Simulation summary

DFT-r2SCAN run on NaScSe2 in Pmmn finished: density = 4.08 g/cm³, cohesive energy = 4.34 eV/atom
r2SCAN0 run on SiO2 in I212121 finished: volume = 13 Å³/atom [experiment: SiO2 (P3121): volume 12.58 Å³/atom (diffraction)]